Calculated properties

Si2CGe in Pm, no. 6 was studied in GGA-PBEsol, where its cell volume per atom equals 14.9 Å^3/atom.
Within GGA-PBE, C3Si in P3m1, no. 156 is found to have a frequency of the lowest Γ-point optical mode (negative values denote imaginary frequencies) of 324.8 cm^-1.
WC in P63mc was studied in GGA-PBEsol, where its formation energy equals 0.47 eV/atom. When WC (α, P-6m2) is measured, the formation enthalpy is -9.67 kcal/mol (298.15 K).
Within GGA-PBEsol, HfSiO4 in P-421m, no. 113 (at 5 GPa) is found to have a theoretical smallest direct gap of 3.025 eV.
Ge3Si3N8 in P-6, no. 174 (-0.5% uniaxial strain along [0001]) was studied in GGA-PBEsol, where its static k value equals 9.2.
Ba2TiSnO6 in Fm-3m, no. 225 was studied in DFT-LDA, where its formation energy equals -3.07 eV/atom.
Within PET-OMat-S (machine-learned potential), ZnTaN2 in P-6m2 is found to have a C11 of 452.9 GPa, a C12 of 142.5 GPa, a C13 of 47.68 GPa, a C33 of 542.0 GPa and a C44 of -80.70 GPa.
Within DFT-LDA, Bi2TiAlO6 in P4/mmm, no. 123 is found to have a N(E) within ~0.2 eV of E_F of 0.289 states/eV per atom.
KZn4AsO3 in P-6m2, no. 187 was studied in MACE-MPA-0 (machine-learned potential), where its cell volume per atom equals 17.3 Å^3/atom.
Within PBE+D3(BJ), GaAlN2 in P3m1, no. 156 is found to have a theoretical smallest direct gap of 2.825 eV.
Within r²SCAN, HfNiGe2Si2 in C2, no. 5 (at 5 GPa) is found to have a N(E) within ~0.2 eV of E_F of 0.503 states/eV per atom.
Within DFT-LDA, Cd2HgF6 in Immm (+2% biaxial strain in the (100) plane) (remark: doubtful) is found to have a m_h* (harmonic average over directions) of 5.201 mₑ.
Ge3Sb5 in P4mm, no. 99 was studied in PET-MAD-S 1.6 (machine-learned potential), where its frequency of the lowest Γ-point optical mode (negative values denote imaginary frequencies) equals 52.84 cm^-1.
Al9PtNi2 in P4/mmm was studied in PET-OMat-S (machine-learned potential), where its bulk modulus B_0 equals 118 GPa.
Within SevenNet-0 (machine-learned potential), Ba3Ti2SnO9 in Cmmm, no. 65 (+1.12% shear strain between [010] and [100]) is found to have a strain-induced change in total energy of 0.459 meV per atom and a shearing stress of 0.963 GPa.
Within GGA-PBEsol, Li4SnSiSb4 in Amm2, no. 38 is found to have a cell volume per atom of 23.4 Å^3/atom.
Within PBE+D3, Al4P3As in Cm, no. 8 (+1.2% biaxial strain in the (001) plane) is found to have a theoretical band gap of 1.43 eV.
ScBi3O6 in P-3m1 was studied in AM05, where its theoretical band gap equals 1.01 eV.
Within r2SCAN+rVV10, 1T-HfS2 in P-3m1, no. 164 is found to have a theoretical band gap of 1.33 eV. When it is measured, the band gap is 2.06 eV (an indirect gap, at 20 K, by optical transmittance and thermoreflectance, on a single crystal).
In4GaAlN6 in P3m1 was studied in HSE06@PBE, where its theoretical smallest direct gap equals 1.349 eV.
Ba3Si in P63/mcm, no. 193 was studied in DFT-LDA, where its N(E) within ~0.2 eV of E_F equals 1.561 states/eV per atom.
Pt4Au3 in R3m, no. 160 (+1% uniaxial strain along [0001]) was studied in DFT-LDA, where its cell parameter a equals 2.778 Å, its lattice parameter c equals 49.11 Å, its D_calc equals 20.82 g/cm^3, its ⟨d_NN⟩ equals 2.776 Å, its shortest center-to-vertex distance in the Pt coordination polyhedron equals 2.772 Å and its first-shell Pt bond distance (max.) equals 2.854 Å.
AlB2As3 in Cmc21 (at 16 GPa) was studied in GGA-PBE, where its cell volume per atom equals 14.8 Å^3/atom.
Y2Re4SnGeC2 in Amm2, no. 38 was studied in GGA-PBE, where its theoretical band gap equals 0.00 eV.
In4SbP3 in P-43m, no. 215 (+1.5% biaxial strain in the (001) plane) was studied in r²SCAN, where its theoretical smallest direct gap equals 0.194 eV.
Within r²SCAN, BaGe in Cmcm, no. 63 (remark: doubtful) is found to have a ⟨v_F⟩ of 2.854 10⁵ m/s.
Within PBE+D2, Na2CaNI in P4/mmm, no. 123 (+3% uniaxial strain along [100], other dimensions held) is found to have a strain-induced change in total energy of 3.714 meV per atom and a uniaxial tensile stress (negative in compression) of 1.861 GPa.
Zr2Nb6C3N5 in P3m1, no. 156 (-1.5% biaxial strain in the (0001) plane) was studied in GGA-PBE, where its cell volume per atom equals 11.5 Å^3/atom.
TaV2N3 in P-6m2 was studied in GGA-PBE (remark: doubtful), where its N(E) within ~0.2 eV of E_F equals 0.126 states/eV per atom.
GaInN2 in P3m1, no. 156 was studied in GW (G0W0 from PBE), where its theoretical smallest direct gap equals 0.901 eV. When In0.5Ga0.5N (alloy, wurtzite, P63mc) is measured, the band gap is 1.75 eV (film, 295 K, optical absorption).
TaNb5N6 in C2/m, no. 12 (+1% biaxial strain in the (001) plane) was studied in GGA-PBEsol, where its first-shell N bond distance (max.) equals 2.281 Å and its out-of-plane strain normal to (001) equals -0.743 %.
Within GGA-PBEsol, CdSe in Fm-3m, no. 225 is found to have a cell volume per atom of 22.3 Å^3/atom. As measured, CdSe (P63mc) has a volume of 28.05 Å³/atom (diffraction).